Simulation summary

compound & space group & lab value & method & volume [Å³/atom] \\
\hline
Fe$_{5}$V$_{3}$O$_{12}$ & C2, No. 5 & - & r²SCAN+U & 10.9 \\
KCuO & I4/mmm, No. 139 & volume = 19.82 Å³/atom (diffraction) & r²SCAN+rVV10 & 19.1 \\
Mn$_{2}$TaO$_{6}$ & Cmmm, No. 65 & - & r²SCAN+U & 10.5 \\
BPN$_{2}$F$_{2}$ & Pc, No. 7 & - & optB86b-vdW & 10.9 \\
BeB$_{12}$C$_{2}$ & R-3m, No. 166 & - & r²SCAN & 7.4 \\
TiGe2O6 & C2 & - & HSE06 & 15.8 \\
TlCrSnS$_{4}$ & Pm, No. 6 & - & r²SCAN+rVV10 & 24.2 \\
Zr$_{2}$Ni$_{3}$Si$_{4}$ & Cmce, No. 64 & - & GGA-PBE & 13.8 \\
YCd$_{4}$O(BO$_{3}$)$_{3}$ & Cm, No. 8 & volume = 11.94 Å³/atom (293 K, diffraction) & HSE06 & 11.9 \\
AgInS$_{2}$ (silver indium sulfide) & R-3m, No. 166 & volume = 19.76 Å³/atom (diffraction) & HSE06 & 20.1 \\
BaCu$_{2}$CdF$_{8}$ & I422, No. 97 & - & r²SCAN & 14.1 \\
CsPbBr$_{3}$ (cesium lead bromide) & Cmcm, No. 63 & CsPbBr3 (Pnma): volume = 39.66 Å³/atom (293 K, diffraction) & HSEsol & 38.3 \\
CrGe$_{2}$O$_{6}$ & Amm2, No. 38 & - & r²SCAN+U & 9.4 \\
KAuS & Cmcm, No. 63 & volume = 26.89 Å³/atom (diffraction) & GGA-PBE & 29.8 \\
FeVO$_{4}$ (iron vanadate) & I4$_{1}$md, No. 109 & FeVO4 (Cmcm): volume = 11.86 Å³/atom (diffraction) & r²SCAN & 9.9 \\
Li$_{2}$Mg$_{4}$GeAs$_{2}$ & P-3m1, No. 164 & - & r²SCAN & 20.4 \\
LaN (lanthanum nitride) & Pnma, No. 62 & LaN (Fm-3m): volume = 18.62 Å³/atom (diffraction) & optB88-vdW & 18.6 \\
LiHfPtIn & F-43m, No. 216 & - & r²SCAN & 16.9 \\
LiPd$_{2}$AlO$_{6}$ & C2/m, No. 12 & - & r²SCAN+rVV10 & 10.8 \\
NiAs-type manganese antimonide & - & volume = 21.57 Å³/atom (diffraction) & r²SCAN & 21.6 \\
CaMnTeO$_{6}$ & P312, No. 149 & - & r²SCAN+U & 12.4 \\
Fe$_{3}$Ni & P4/mmm, No. 123 & - & r²SCAN & 11.6 \\
Ba$_{2}$GeSe$_{4}$ & P2$_{1}$/m, No. 11 & volume = 30.72 Å³/atom (diffraction) & r²SCAN+rVV10 & 30.7 \\
NbI$_{2}$Cl & C2/m, No. 12 & - & r²SCAN+D4 & 31.7 \\
K$_{2}$O (potassium oxide) & I4$_{1}$/amd, No. 141 & K2O (Fm-3m): volume = 22.22 Å³/atom (diffraction) & HSE06 & 29.3 \\
Rb$_{2}$Pt$_{3}$Se$_{4}$ & C2/m, No. 12 & - & HSEsol & 29.4 \\
V$_{2}$O$_{3}$(OH) & P2$_{1}$, No. 4 & - & r²SCAN+U+rVV10 & 8.8 \\
Rb$_{3}$TaTe$_{4}$ & I-43m, No. 217 & - & r²SCAN+rVV10 & 41.6 \\
KLaCo2O5 & P4/mmm & - & r²SCAN+U+rVV10 & 12.9 \\
cubic calcium metasilicate perovskite & Pm-3m, No. 221 & CaSiO3 (P-1): volume = 13.36 Å³/atom (diffraction) & GGA-PBE & 9.4 \\
Zr2Al3 & Fdd2 & - & r²SCAN & 18.6 \\
LaZnNTe & P6$_{3}$mc, No. 186 & - & r²SCAN & 23.1 \\